{"compound": "full-Heusler TiFe2Ge", "space_group": "Fm-3m", "system": "on the lattice of TiFe2Si", "method": "DFT-r2SCAN", "mean nearest-neighbour (NN) spacing [Å]": 2.444, "avg. NN distance at the Ge site (8 neighbors) [Å]": 2.444}
{"compound": "calcium copper silicide Ca2CuSi", "space_group": "Amm2", "system": "lattice fixed to that of Ca2IrSi", "method": "DFT-PBEsol", "bulk resistivity at room temperature [uOhm cm]": 42.9}
{"compound": "yttrium palladium germanide YPd2Ge2", "space_group": "I4/mmm", "system": "-0.5% uniaxial deformation along [100]", "method": "DFT-r2SCAN", "lattice parameter c [Å]": 10.15, "ρ [g/cc]": 8.170, "mean nearest-neighbour (NN) spacing [Å]": 2.613, "shortest bond length from Y to its first coordination sphere [Å]": 3.228, "longest Y bond length in the first coordination shell [Å]": 3.312, "avg. transverse strain ε_T [%]": 0.153}
{"compound": "barium lanthanum zirconium oxide Ba2LaZrO6", "space_group": "C2/m", "system": "-2.4% uniaxial deformation along [010]", "method": "DFT-r2SCAN", "V/N [Å3/atom]": 16.7}
{"compound": "calcium zinc germanide CaZn3Ge", "space_group": "I4mm", "method": "DFT-PBEsol", "electronic DOS in a window of about ±0.2 eV centered on the Fermi energy [states/eV per atom]": 0.279, "arithmetic mean of the Voigt and Reuss shear moduli [GPa]": 41.32, "isotropic Young's modulus in the Voigt–Reuss–Hill (VRH) scheme [GPa]": 103.5, "free-carrier plasma energy averaged over all directions [eV]": 5.571, "bare in-plane plasma frequency ω_p,ab [eV]": 5.371, "free-carrier plasma energy in the c direction [eV]": 5.949}
{"compound": "rutile SnO2", "space_group": "P42/mnm", "experiment": "volume = 11.92 Å³/atom (diffraction)", "method": "AM05", "V/N [Å3/atom]": 12.2}
{"compound": "ScSbNi2O6", "space_group": "R3", "system": "-1.5% biaxial strain parallel to (11-20)", "method": "DFT-PBEsol", "remark": "not the ground state", "magnetic moment [μ_B/atom]": 0.40}
{"compound": "AlGa3AsSb3", "space_group": "Pmm2", "method": "PET-MAD-S 1.6 (machine-learned potential)", "incompressibility [GPa]": 54}
{"compound": "CS2", "space_group": "Cmce", "method": "HSE06+D3", "calculated smallest direct gap [eV]": 4.251}
{"compound": "NbMo2Si6", "space_group": "C222", "system": "+2% biaxial strain in the (001) plane", "method": "DFT-r2SCAN", "electronic DOS in a window of about ±0.2 eV centered on the Fermi energy [states/eV per atom]": 0.267, "energy relative to the unstrained structure [meV atom⁻¹]": 14.13, "mean in-plane normal stress in the tension-positive convention [GPa]": 7.858}
{"compound": "Hf-Co-Ag-Au compound Hf2Co4AgAu", "space_group": "I4/mmm", "method": "DFT-PBEsol", "formation energy [eV atom⁻¹]": -0.20}
{"compound": "potassium lithium zinc telluride KLiZnTe2", "space_group": "I-4m2", "method": "PET-OMat-S (machine-learned potential)", "incompressibility [GPa]": 20}
{"compound": "Zr2PtS4Se2", "space_group": "P3m1", "method": "HSE06+D3(BJ)", "lowest q = 0 optical phonon frequency ν_opt (minus sign if imaginary) [cm^-1]": 31.06}
{"compound": "Ga5N3As2", "space_group": "R3m", "system": "+2% biaxial strain parallel to (10-10)", "method": "SOGGA", "energy relative to the unstrained structure [meV atom⁻¹]": 8.645, "mean in-plane normal stress in the tension-positive convention [GPa]": 4.429}
{"compound": "ordered AlAs0.6Sb0.4", "space_group": "R3m", "method": "DFT-HSE06", "calculated energy gap [eV]": 1.33}
{"compound": "titanium tungsten oxide Ti6WO12", "space_group": "R-3", "method": "DFT (LDA)", "maximum site-projected spin moment [μB]": 1.348}
{"compound": "PbB2S3F2", "space_group": "P31m", "method": "BEEF-vdW", "m_e* [m_0]": 1.15}
{"compound": "Mg-Ta-Zn compound MgTaZn", "space_group": "P4/nmm", "method": "DFT (LDA)", "calculated energy gap [eV]": 0.00}
{"compound": "lanthanum gold arsenide LaAuAs", "space_group": "P6_3/mmc", "system": "lattice fixed to that of LaPdAs", "method": "DFT-HSE06", "remark": "doubtful", "lowest q = 0 optical phonon frequency ν_opt (minus sign if imaginary) [cm^-1]": 41.16}
{"compound": "CoCu5", "space_group": "P4/mmm", "method": "DFT-PBEsol", "lowest q = 0 optical phonon frequency ν_opt (minus sign if imaginary) [cm^-1]": 92.17}
{"compound": "Ca2CdNSb", "space_group": "P4/mmm", "method": "SCAN", "calculated energy gap [eV]": 0.00}
{"compound": "ordered Zn0.5Cd0.5P2", "space_group": "Pc", "method": "r²SCAN+D3(BJ)-ATM", "highest Gamma-point phonon wavenumber of the calculated cell [cm^-1]": 473.8}
{"compound": "Ni-Cu-Al compound Ni2Cu2Al", "space_group": "I4/mmm", "system": "+1% biaxial strain parallel to (001)", "method": "DFT-r2SCAN", "length of lattice vector a [Å]": 2.824, "lattice parameter c [Å]": 14.23, "ρ [g/cc]": 7.941, "mean nearest-neighbour (NN) spacing [Å]": 2.438, "shortest bond length from Al to its first coordination sphere [Å]": 2.439, "longest Al bond length in the first coordination shell [Å]": 2.439}
{"compound": "cesium copper carbide CsCuC2", "space_group": "P4/mmm", "method": "DFT-HSE06", "V/N [Å3/atom]": 29.0}